{"formula": "rhombohedral CrZnF6", "sg": "R-3, #148", "case": "uniaxial strain ε = +2.4% along [0001]", "xc": "HISS", "remark": "without LO-TO splitting", "maximum zone-center phonon frequency (no LO-TO splitting) [1/cm]": 689}
{"formula": "trigonal PdCo5", "sg": "P-3m1, #164", "case": "under an applied pressure of 5 GPa", "xc": "r²SCAN", "remark": "without LO-TO splitting", "maximum zone-center phonon frequency (no LO-TO splitting) [1/cm]": 291}
{"formula": "rhombohedral ZnHf2N", "sg": "R-3m, #166", "case": "(0001) biaxial strain, ε = +1.2%", "xc": "HSE06", "remark": "without LO-TO splitting", "maximum zone-center phonon frequency (no LO-TO splitting) [1/cm]": 528}
{"formula": "AlNbO4", "sg": "P21/c", "case": "on the lattice of ScNbO4", "xc": "GGA-PBEsol", "remark": "without LO-TO splitting", "maximum zone-center phonon frequency (no LO-TO splitting) [1/cm]": 730}
{"formula": "β-Sn", "sg": "I41/amd", "case": "+1% uniaxial strain along [100]", "observed": "unstrained Sn (beta-Sn, body-centred tetragonal, I41/amd): highest zone-centre phonon = 125.1 cm⁻¹ (300 K, Raman scattering)", "xc": "optB88-vdW", "remark": "without LO-TO splitting", "maximum zone-center phonon frequency (no LO-TO splitting) [1/cm]": 103}
{"formula": "cubic ZrBa2GeO6", "sg": "Fm-3m, #225", "xc": "GGA-PBEsol", "remark": "without LO-TO splitting", "maximum zone-center phonon frequency (no LO-TO splitting) [1/cm]": 748}
{"formula": "orthorhombic ReTi2Hf", "sg": "Immm, #71", "xc": "HSE06", "remark": "without LO-TO splitting", "maximum zone-center phonon frequency (no LO-TO splitting) [1/cm]": 292}
{"formula": "monoclinic PtSnS2Se2", "sg": "C2/m, #12", "case": "uniaxial strain ε = -1.6% along [001]", "xc": "HSE06+D3(BJ)", "remark": "without LO-TO splitting", "maximum zone-center phonon frequency (no LO-TO splitting) [1/cm]": 349}
{"formula": "trigonal V2HfSiC4", "sg": "P3m1, #156", "case": "with the lattice vectors of HfCr2SiC4", "xc": "r²SCAN", "remark": "without LO-TO splitting", "maximum zone-center phonon frequency (no LO-TO splitting) [1/cm]": 761}
{"formula": "Ti6InBi", "sg": "P-6m2", "xc": "GGA-PBEsol", "remark": "without LO-TO splitting", "maximum zone-center phonon frequency (no LO-TO splitting) [1/cm]": 262}
{"formula": "rhombohedral GaAcF6", "sg": "R-3m, #166", "case": "under an applied pressure of 4 GPa", "xc": "GGA-PBEsol", "remark": "without LO-TO splitting", "maximum zone-center phonon frequency (no LO-TO splitting) [1/cm]": 593}
{"formula": "tetragonal ordered Sn0.3Si0.7", "sg": "I-4m2, #119", "case": "(001) biaxial strain, ε = -1.5%", "xc": "GFN1-xTB (tight binding)", "remark": "without LO-TO splitting", "maximum zone-center phonon frequency (no LO-TO splitting) [1/cm]": 447}